First-principles data

Task: estimate the PBEsol result for SnGe3 [Cm] (+1.5% shear strain between [001] and [100]).
Answer: density of states within about 0.4 eV of the Fermi energy 0.107 states/eV per atom, strain-induced change in total energy 0.552 meV atom⁻¹ and σ_shear 0.456 GPa

Q: What does PBE+D3(BJ) give for NaSH [Pbcm]?
A: The atomic volume is 16.2 A^3/atom.

Q: What does PBE+D3 give for Ba2PSbO6 [Fm-3m, No. 225]?
A: The ΔHf is -2.10 eV per atom.

Task: estimate the MACE-MPA-0 (machine-learned potential) result for Al2SbBi [R3m, No. 160].
Answer: lowest ω_opt(Γ) (< 0 if imaginary) 49.19 cm⁻¹

Q: What does r2SCAN give for Al5B2N7 [R3m, No. 160]?
A: The D_calc is 3.291 g/cc, the average distance from each atom to its closest neighbor is 1.744 Å, the lattice constant a is 2.964 Å, the c lattice constant is 50.63 Å and the avg. NN distance at the Al site (4 neighbors) is 1.850 Å.

Experimentally, unstrained GeO2 (hexagonal, quartz type, P3121) has a band gap of 6.6 eV.
Task: estimate the PBEsol result for α-quartz GeO2 (+3% biaxial strain in the (0001) plane).
Answer: calculated bandgap energy 3.28 eV

Q: What does GFN1-xTB (tight binding) give for Pb4SnSe5 [I4/mmm]?
A: The atomic volume is 25.2 A^3/atom.

Q: What does rVV10 give for SnPtSe4 [P-3m1] (-1% biaxial strain in the (0001) plane)?
A: The atomic volume is 24.1 A^3/atom.

Q: What does RPBE give for TiNbAlC [P-3m1] (-0.75% biaxial strain in the (0001) plane)?
A: The calculated bandgap energy is 0.00 eV.

Task: estimate the PBEsol result for a 2D sheet of Ta2SnS6.
Answer: density of states within about 0.2 eV of the Fermi energy 0.205 states/eV per atom

Task: estimate the PBEsol result for CsBrF [I4/mmm, No. 139].
Answer: ΔHf -1.92 eV per atom

Q: What does r²SCAN+D3(BJ) give for ZnSiN2 [P-6m2, No. 187] (at 3 GPa)?
A: The lattice constant a is 3.109 Å, the c lattice constant is 5.309 Å, the D_calc is 4.539 g/cc, the average distance from each atom to its closest neighbor is 1.795 Å, the d_min(N–first shell) is 1.795 Å and the maximum distance from N to its first-shell neighbors is 1.795 Å.

Task: estimate the PBEsol result for Ti4C3N [Pm-3m] (on the lattice of Zr4C3N).
Answer: calculated bandgap energy 0.00 eV

Task: estimate the SCAN result for WCo2Al [Fm-3m, No. 225] (no spin) (remark: doubtful: it includes the strain energy of another functional's geometry).
Answer: ΔE vs. the FM-initialized calculation 389.6 meV per Co atom

As measured, SrTaNO2 (alloy, I4/mcm) has a band gap of 2.11 eV.
Q: What does HSE06@PBE give for SrTaNO2 [Pmm2]?
A: The calculated lowest direct bandgap is 2.152 eV.

Q: What does PBEsol give for PtAg3 [Pm-3m] (remark: doubtful)?
A: The bulk modulus K is 153 GPa.

Q: What does HSE06@PBE give for a sheet of Ga4SeS3 (+1.6% uniaxial strain in its plane, at right angles to a shortest lattice vector, other dimensions held)?
A: The calculated bandgap energy is 2.91 eV.

Task: estimate the LDA result for GeSiO4 [Immm, No. 71] (remark: doubtful: it includes the strain energy of another functional's geometry).
Answer: energy relative to the P-421m ordering 3.489 meV atom⁻¹

Task: estimate the PBEsol result for a 2D sheet of MoSe2 (-1.5% biaxial strain in its plane).
Answer: E_vac − E_VBM 5.30 eV

Measurements on unstrained LiCl (rock salt, Fm-3m) find a band gap of 9.4 eV (mostly low-temperature values).
Task: estimate the HSE06 result for rock-salt LiCl [Fm-3m] (-2% uniaxial strain along [111]).
Answer: calculated bandgap energy 7.61 eV

Experimentally, PtO2 (phase not stated) has a formation enthalpy of -134 kJ/mol (298 K).
Task: estimate the vdW-DF-cx result for β-PtO2 [Pnnm].
Answer: ΔHf -0.76 eV per atom

Task: estimate the PBE+D3(BJ) result for ScInSe2Te [R3m, No. 160] (remark: doubtful: the gap is so narrow that the bands may be inverted).
Answer: hole effective mass (harmonic mean over directions) 0.348 mₑ

In experiments on MnFeNi (alloy, Fm-3m), the shear modulus is 76.1 GPa (293 K).
Task: estimate the SevenNet-0 (machine-learned potential) result for MnFeNi [P3m1, No. 156].
Answer: G_VRH 108.8 GPa, aggregate Young's modulus Y (VRH) 290.3 GPa, elastic stiffness c11 531.2 GPa, elastic stiffness c12 249.0 GPa, elastic stiffness c13 139.5 GPa and elastic stiffness c33 522.9 GPa

Q: What does PBEsol give for MgCdZn4O6 [P2/m] (-0.8% biaxial strain in the (001) plane)?
A: The strain-induced change in total energy is 1.364 meV atom⁻¹ and the ⟨σ∥⟩ (tension positive) is -2.451 GPa.

Q: What does LAK give for Ni5AuSn2 [Amm2] (-4.5% uniaxial strain along [010])?
A: The density of states within about 0.2 eV of the Fermi energy is 0.500 states/eV per atom.

Task: estimate the PET-OMat-S (machine-learned potential) result for MgZnF4 [P-421m] (+2% biaxial strain in the (001) plane).
Answer: strain-induced change in total energy 4.029 meV atom⁻¹ and ⟨σ∥⟩ (tension positive) 2.647 GPa

Q: What does SevenNet-l3i5 (machine-learned potential) give for Sn5S7Se3 [P3m1] (remark: doubtful: it includes the strain energy of another functional's geometry)?
A: The ΔHf is -0.34 eV per atom.

Task: estimate the LAK result for HfZrTi2N4 [F222, No. 22].
Answer: density of states within about 0.4 eV of the Fermi energy 0.390 states/eV per atom

Q: What does PBE give for YTe [P-6m2, No. 187] (+0.75% biaxial strain in the (0001) plane)?
A: The lattice constant a is 4.133 Å, the c lattice constant is 4.020 Å, the D_calc is 6.046 g/cc, the average distance from each atom to its closest neighbor is 3.120 Å, the d_min(Y–first shell) is 3.120 Å and the maximum distance from Y to its first-shell neighbors is 3.120 Å.

Experimentally, KZnCO3F (P-6c2) has a volume of 13.02 Å³/atom (293 K, diffraction).
Q: What does PBE+D3 give for KZnCO3F [P-6m2]?
A: The atomic volume is 12.9 A^3/atom.

Q: What does GLLB-SC give for ScGa2AlO6 [R3, No. 146] (+3.6% shear strain between [11-20] and [1-100])?
A: The hole effective mass (harmonic mean over directions) is 2.243 mₑ.

Q: What does HSE06 give for Cu3TeS3Cl [R3m, No. 160] (+1.5% shear strain between [1-100] and [11-20])?
A: The calculated lowest direct bandgap is 1.810 eV.